First-principles data

r2SCAN+rVV10 run on HgGeSe [P2₁/m, #11] finished: B_0 = 29 GPa
DFT-r2SCAN run on NiIr₂F₉ [P321, #150] finished: B_0 = 43 GPa
r2SCAN+rVV10 run on Li2Si [R-3m] finished: B_0 = 34 GPa
r2SCAN+rVV10 run on Ga8SnGeSb4Te2 [P-42m] finished: B_0 = 53 GPa
DFT-r2SCAN run on VNi₂Ir [P4/mmm, #123] finished: B_0 = 268 GPa
DFT-r2SCAN run on ScZr₂In [I4/mmm, #139] finished: B_0 = 87 GPa
r2SCAN+rVV10 run on AgGaGe₂Se₆ [Cc, #9] finished: B_0 = 29 GPa
DFT-r2SCAN run on La2C2F [C2/m] finished: B_0 = 63 GPa
r2SCAN+rVV10 run on MgZr3 [Pm-3m] finished: B_0 = 81 GPa
DFT-PBEsol run on Zr₅Sb₃Se [P6₃/mcm, #193] finished: B_0 = 122 GPa
r2SCAN+U run on KFeO₂ [Immm, #71] finished: B_0 = 49 GPa
DFT-r2SCAN run on V₆Cr₃Mn [P2₁/m, #11], spin-unpolarized finished: B_0 = 230 GPa
DFT-r2SCAN run on HfTi₃As₂ [I4mm, #107] finished: B_0 = 148 GPa
r2SCAN+U+rVV10 run on Ca₂Mn₃O₈ [C2/m, #12] finished: B_0 = 148 GPa; vs measured: bulk modulus 130 GPa (monoclinic layered, 120 K, high-pressure neutron powder diffraction)
DFT-r2SCAN run on InTaSe₂ [P6̄m2, #187] finished: B_0 = 50 GPa
r2SCAN+rVV10 run on CaEuN₂ [C2/m, #12] finished: B_0 = 59 GPa
r2SCAN+rVV10 run on Sc₅SiTe₄ [R3̄m, #166] finished: B_0 = 72 GPa
r2SCAN+rVV10 run on CdZnSe₂ [P4̄m2, #115] finished: B_0 = 60 GPa
r2SCAN+rVV10 run on NdAgGa₃ [I4mm, #107] finished: B_0 = 88 GPa
DFT-r2SCAN run on Na₂Cr₂O₇ [P1̄, #2] finished: B_0 = 24 GPa
DFT-r2SCAN run on Rh₃Pd [P4/mmm, #123] finished: B_0 = 253 GPa
r2SCAN+U run on ZnCrP₂O₇ [P1̄, #2] finished: B_0 = 122 GPa
DFT-r2SCAN run on Rb₂O₂ [Immm, #71] finished: B_0 = 30 GPa
r2SCAN+rVV10 run on CdGaSbSe [Pca2₁, #29] finished: B_0 = 53 GPa